First-principles data

| Crystal | Symmetry | Case | measured | Method | Remark | Calculated band gap [eV] |
|---|---|---|---|---|---|---|
| YScO3 | P-3m1 | 2 + 2 superlattice | YScO3 (amorphous): band gap = 6.0 eV (film) | r2SCAN meta-GGA | - | 4.08 |
| GeSb2Te4 | - | 2D sheet, 180°-twisted bilayer, Te-on-Sb stacking | - | TPSS | doubtful: so small a gap may close between the k-points | 0.03 |
| Mg2CdZnSe4 | C2/m | - | - | GGA-PBEsol | - | 0.43 |
| Li2VS2 | Fmm2 | - | - | SCAN | - | 0.00 |
| ordered Sn0.5Ge0.5O2 | Cmmm | superlattice, 1/1 stacking | - | HSE06 hybrid DFT | - | 2.88 |
| YAuSn | P63mc | - | - | r2SCAN meta-GGA | - | 0.00 |
| BaSrMn2O6 | P-6m2 | superlattice, 1/1 stacking | - | r2SCAN meta-GGA | - | 1.19 |
| AlInGaP2As | Pmm2 | superlattice, 1/1 stacking | - | HSE06@PBE | - | 1.79 |
| Pb2Sn2Se2TeS | P4/mmm | 1 + 1 superlattice | - | GGA-PBEsol | doubtful: the gap is so narrow that the bands may be crossed or inverted | 0.09 |
| GaPO4 | C2221 | - | GaPO4 (P3121): band gap = 7.1 eV | DFT-LDA | - | 4.61 |
| GaScAs2 | R3m | - | - | GGA-PBE | - | 0.73 |
| PtSSe | - | 2D sheet, double layer, interlayer rotation 180°, Se–Se eclipsed across the interface | - | GGA-PBE | - | 0.70 |
| InBAl2Sb2AsP | Pmm2 | superlattice, 1/1 stacking | - | PBE+D3 | - | 0.00 |
| CuAgGa2O4 | P3m1 | 1 + 1 superlattice | - | GGA-PBE | - | 0.00 |
| LaLuGeI2 | - | sheet, two layers, turned 180°, I over Lu | - | PBE+D3(BJ) | doubtful: the gap is so narrow that the bands may be crossed or inverted | 0.09 |
| RuRhNi2 | P3m1 | - | - | GGA-PBE | - | 0.00 |
| SnTe2 | - | 2D sheet, parallel-stacked bilayer, Te on top of Te | - | PBE+D3 | - | 0.00 |
| NaLiAl2S4 | P3m1 | superlattice, 1/1 stacking | - | GW (G0W0@PBE) | - | 1.86 |
| BiScO3 | R3m | - | - | HSE06 hybrid DFT | - | 4.15 |
| WMoSe2S2 | P-6m2 | superlattice, 2/2 stacking | WMoSe2S2 (alloy, P63/mmc): optical gap = 1.74 eV (nanostructure, UV-Vis absorbance) | HSE06@PBE | - | 1.26 |
| CoPdPtNi2 | Pc | superlattice, 2/2 stacking | - | GGA-PBEsol | - | 0.00 |
| ScVSiGe | P21 | 2 + 2 superlattice | - | GGA-PBE | - | 0.00 |
| GaS | - | 2D sheet | - | PBE+D3(BJ) | - | 2.55 |
| SnS2 | - | 2D sheet, parallel-stacked bilayer with S directly above non-interfacial S | - | HSE06@PBE | - | 2.29 |